Computed values

Crystal; Symmetry; System; Method; Remark; Result; observed
Ag2Al2S3Te; C2; +0.8% uniaxial strain along [001]; HSE06; -; "calculated direct band gap 2.659 eV; E(ε) − E(0) 0.175 meV per atom; longitudinal stress in uniaxial tension (+) or compression (−) 0.308 GPa"; -
orthorhombic H₅PCl₂; Imm2, #44; -; rev-vdW-DF2; without LO-TO splitting; highest phonon wavenumber at q = 0 (without LO–TO splitting) 2304 cm-1; -
trigonal Mn₃Si₂Te₆; P-31c, #163; -; r2SCAN; not the ground state; net magnetization 1.4 μB/atom; -
hexagonal Zr₃Pt₃Ge₂Si; P-62m, #189; -; HSE06; -; calculated bandgap 0.0 eV; -
CuTi2Sb3; P-4m2; +5.4% shear strain between [100] and [001]; PBEsol; -; "average DOS within approximately ±0.2 eV of the Fermi level 0.759 states/eV per atom; E(ε) − E(0) 8.796 meV per atom; shearing stress 2.693 GPa"; -
ZrNbMo2Si2; Pmn21; -; r2SCAN+SOC; -; average DOS within approximately ±0.4 eV of the Fermi level 0.560 states/eV per atom; -
orthorhombic MgCdZn₂Te₄; Amm2, #38; -; HSE06; -; volume 32 Å3/atom; -
monoclinic TiNi₅; C2/m, #12; -; PBEsol; without LO-TO splitting; highest phonon wavenumber at q = 0 (without LO–TO splitting) 285 cm-1; -
monoclinic SnH₃BCl₅NSi; P2₁/m, #11; -; r2SCAN+D3(BJ); -; "mass density 2.293 g/cm3; average nearest-neighbor distance ⟨dNN⟩ 1.745 Å; lattice constant a 7.720 Å; b-axis lattice constant 7.000 Å; lattice constant c 9.434 Å; conventional unit-cell parameter β 91.66 degrees"; -
ZrTiN2H2; P4mm; -; LDA; -; ΔHf -1.1 eV/atom; -
TiNi6Bi; P4/mmm; -; MACE-MPA-0 (machine-learned potential); -; incompressibility 159 GPa; -
tetragonal Nb₈Co; I4/mmm, #139; -; GFN1-xTB (tight binding); -; volume 18 Å3/atom; -
monoclinic ordered In₀.₄Ga₀.₆N; Cm, #8; -; PET-OMat-S (machine-learned potential); -; elastic Debye temperature θD 496.8 K; -
orthorhombic CoPt₂Cu₃; Pmmm, #47; -; r2SCAN; -; "Poisson's ratio (Voigt–Reuss–Hill average) 0.341; longitudinal sound speed in the polycrystalline material 4.579 km/s; aggregate shear-wave velocity VS 2.248 km/s; elastic Debye temperature θD 321.0 K"; -
rhombohedral Tl₃TeO₃F₃; R3, #146; -; revPBE0; -; calculated bandgap 4.7 eV; -
orthorhombic Sn₂Si₄C₃Ge₃; Pmm2, #25; biaxial ε∥ = +2%, (010) plane; r2SCAN; -; volume 18 Å3/atom; -
tetragonal Al₄W₅; I4/mmm, #139; -; EAM (force field); doubtful: it relaxed to a cell whose proportions differ from the given one's by over 8%; "elastic stiffness constant C44 66.78 GPa; Poisson's ratio (Voigt–Reuss–Hill average) 0.353"; -
C2N4O4S3; C2/c; -; MACE-MPA-0+D3(BJ) (machine-learned potential); -; volume 16 Å3/atom; volume = 15.61 Å³/atom (293 K, diffraction)
SnPtS4; P-4m2; -; mBEEF; doubtful; directionally averaged hole effective mass (harmonic mean) 1.044 m_0; -
Sn3Se2Te4; P-6m2; on the lattice of Mo3Se2Te4; r2SCAN+rVV10; -; "average nearest-neighbor distance ⟨dNN⟩ 2.920 Å; ⟨dNN⟩ (Sn site, 6-fold coordination) 2.948 Å"; -
LaMnTiSi2; I-4m2; -; LDA; -; volume 17 Å3/atom; -
orthorhombic BN; Fmm2, #42; +4.5% [100]/[010] shear strain; TASK; -; directionally averaged hole effective mass (harmonic mean) 0.899 m_0; -
orthorhombic Na₄C₄P₃N; Fmm2, #42; Fmm2 configuration; r2SCAN; -; volume 21 Å3/atom; -
tetragonal Sb₂S₂Te; I4/mmm, #139; -; r2SCAN; -; "lattice constant a 4.504 Å; lattice constant c 12.65 Å; mass density 5.630 g/cm3; average nearest-neighbor distance ⟨dNN⟩ 2.856 Å"; -
tetragonal BaLa₂Nb₂O₉; I4/mmm, #139; uniaxial strain ε = -1% along [100]; r2SCAN; -; conduction-band effective mass 0.45 m_0; -
rhombohedral CdHg₂ZnTe₄; R3m, #160; -; PBEsol; without LO-TO splitting; highest phonon wavenumber at q = 0 (without LO–TO splitting) 179 cm-1; -
MgZnSiO4; Cm; -; MACE-MPA-0+D3(BJ) (machine-learned potential); -; lowest optical-branch frequency at the BZ center (negative for an imaginary mode) 111.7 cm-1; -
tetragonal Ti₂Cu₂GeSiSb₂; P-4m2, #115; lattice fixed to that of Zr₂Cu₂GeSiSb₂; PBEsol; -; "elastic stiffness constant C33 82.87 GPa; elastic stiffness constant C44 40.40 GPa; Poisson's ratio (Voigt–Reuss–Hill average) 0.286; longitudinal sound speed in the polycrystalline material 4.287 km/s; aggregate shear-wave velocity VS 2.345 km/s; elastic Debye temperature θD 297.6 K"; -
CsCl-type MnPd; -; under biaxial strain of -3% in the (111) plane, other dimensions fixed; PBEsol; not the ground state; "average DOS within approximately ±0.2 eV of the Fermi level 0.616 states/eV per atom; spin polarisation in the vicinity of the Fermi level -58.60 %; maximum site-projected spin moment 3.833 Bohr magnetons; E(ε) − E(0) 32.91 meV per atom; half-trace of the in-plane stress tensor (compression negative) -13.10 GPa"; unstrained MnPd (P4/mmm): ordered moment = 4.4 μB (for Mn, neutron diffraction)
trigonal Ca₃HfMn₂O₉; P-3m1, #164; -; rSCAN; doubtful: it includes the strain energy of another functional's geometry; ΔHf -2.9 eV/atom; -
C40 CrSi₂; -; uniaxial strain ε = +1% along [0001]; PBEsol; without LO-TO splitting; highest phonon wavenumber at q = 0 (without LO–TO splitting) 476 cm-1; unstrained CrSi2 (P6422): highest zone-centre phonon = 456 cm⁻¹ (single crystal, 295 K, circularly polarised Raman)
tetragonal ScLiIn₂; P4/mmm, #123; -; MACE-MPA-0 (machine-learned potential); doubtful: it relaxed to a cell whose proportions differ from the given one's by over 8%; lowest optical-branch frequency at the BZ center (negative for an imaginary mode) 43.45 cm-1; -